As substituting for S in BaAl2S2Se2 [Cccm] (1 in 8) was studied in SevenNet-0 (machine-learned potential), where its ΔE_sub equals 2.1 eV.
Within HISS, Rh substituting for Ge (site 2 of 2) in hexagonal FeGe [P6/mmm] (1 in 18) is found to have an electronic DOS in a window of about ±0.4 eV centered on the Fermi energy of 0.317 states/eV per atom, a spin polarisation of the electronic states near the Fermi level of 2.32 %, a total spin moment ms of the cell of 45.57 μ_B and a maximum local spin moment of 2.778 μ_B.
Sb_Si in trigonal Ba₃Ga₃Si₂NbO₁₄ [No. 150] (substitution level 1/4) was studied in mBEEF (remark: doubtful: it includes the strain energy of another functional's geometry), where its ΔE_sub equals 7.1 eV.
Within TPSSh, Se substituting for Cl in LiBaInCl6 [P312] (5.56% Se) is found to have a calculated widest band gap in the vicinity of the Fermi level of 1.770 eV, a calculated energy gap between occupied and unoccupied states of 1.725 eV, a total spin moment ms of the cell of 1 μ_B and a maximum local spin moment of 0.538 μ_B.
Within LDA, Al_Sc⁰ (site 3 of 4) in tetragonal Al₂ZrSc₉ [No. 123] (supercell size: 24 atoms, reference: pure elements) (remark: doubtful: it includes the strain energy of another functional's geometry) is found to have a defect formation enthalpy ΔHf of -0.3 eV.
A film, in (100) orientation, of WHfSi (around 10 angstroms thick, outermost hafnium swapped out for tantalum) was studied in r²SCAN, where its calculated band-gap energy equals 0.0 eV.
S substituting for Cl in Ba4As2ClI [P2/m] (1 in 4) was studied in AM05 (remark: doubtful: it includes the strain energy of another functional's geometry), where its ΔE_sub equals 1.6 eV.
Ge_Sb (4-fold site) in orthorhombic Ni₄IrCa₂Sb₃ [No. 21] (substitution level 1/9) was studied in r2SCAN+SOC, where its electronic DOS in a window of about ±0.4 eV centered on the Fermi energy equals 0.787 states/eV per atom.
In experiments on undoped CuAlSe2 (I-42d), the band gap is 2.5 eV (optical absorption and thermoreflectance). Ni_Cu in chalcopyrite copper aluminum selenide [No. 122] (dopant: Ni, 25%) was studied in GW (G0W0 from r2SCAN), where its calculated widest band gap in the vicinity of the Fermi level equals 0.894 eV and its calculated energy gap between occupied and unoccupied states equals 0.894 eV.
Within r²SCAN, the (0 0 1) face of orthorhombic AlCuNi [No. 63] (3.8-Å-thick slab) is found to have a mean distance to the closest neighbouring atom of 2.422 Å, a vertical distance between the film's topmost and bottommost nuclei of 2.016 Å and a minimum atomic pair distance r_min of 2.410 Å.
Within SevenNet-0 (machine-learned potential), orthorhombic AgNaTe₂O₇ [No. 74] is found to have an atomic volume of 13 Å³ per atom.
LuScInF7 [Immm] was studied in SCAN (remark: doubtful: it includes the strain energy of another functional's geometry), where its formation energy referenced to the Cmmm phases of Sc₂InF₇ and Lu₂InF₇ equals 1.332 meV atom⁻¹.
Within GGA-PBEsol, monoclinic Cu₃Ag₂F₈ [No. 12] is found to have a ΘD (elastic) of 161.6 K.
The (0 1 0) face of monoclinic AlMnB [No. 12] (4.4-Å-thick slab) was studied in r2SCAN+rVV10 (remark: doubtful: it includes the strain energy of another functional's geometry), where its γ_surf equals 2.3 J m⁻².
P substituting for C (site 1 of 7) in Nb2W2Mo3C7 [P3m1] (14.3% P) was studied in HSE12, where its electronic DOS in a window of about ±0.4 eV centered on the Fermi energy equals 0.233 states/eV per atom.
The (001) surface of Co2Cu2Al [I4/mmm] (7.1 Å film) was studied in BEEF-vdW, where its workfunction equals 4.7 eV.
The (0 1 0) face of monoclinic Ag₃Pt [No. 12] (5.7-Å-thick slab) was studied in GGA-PBEsol, where its electronic DOS in a window of about ±0.2 eV centered on the Fermi energy equals 0.269 states/eV per atom.
Within HSE, rhombohedral AuNa₂Rb₃Sb₂ [No. 166] is found to have a calculated band-gap energy of 1.3 eV.
Liᵢ⁰ in monoclinic InKP [No. 12] (supercell size: 36 atoms, reference: pure elements) was studied in r²SCAN (remark: doubtful), where its defect formation enthalpy ΔHf equals 0.9 eV.
Within r²SCAN, Pd substituting for In in corundum-type In2O3 [R-3c] (1 in 12) is found to have a ΔE_sub of 4.3 eV.
Within optB88-vdW, tetragonal Ir₂Ti₂La [No. 139] is found to have an electronic DOS in a window of about ±0.4 eV centered on the Fermi energy of 0.882 states/eV per atom.
tetragonal InFeMn₂N [No. 123] was studied in r²SCAN, where its lattice parameter a equals 4.118 Å and its c-axis lattice parameter equals 3.803 Å.
Within HSE, the (1 1 0) face of triclinic Sn₂CaS₅ [No. 2] (7.7-Å-thick slab) is found to have an ionisation energy of 6.9 eV.
Within r2SCAN-L, Hf substituting for Zr in Zr2Ir3PtSi4 [C222] (1 in 6) (remark: doubtful: it includes the strain energy of another functional's geometry) is found to have a ΔE_sub of 0.5 eV.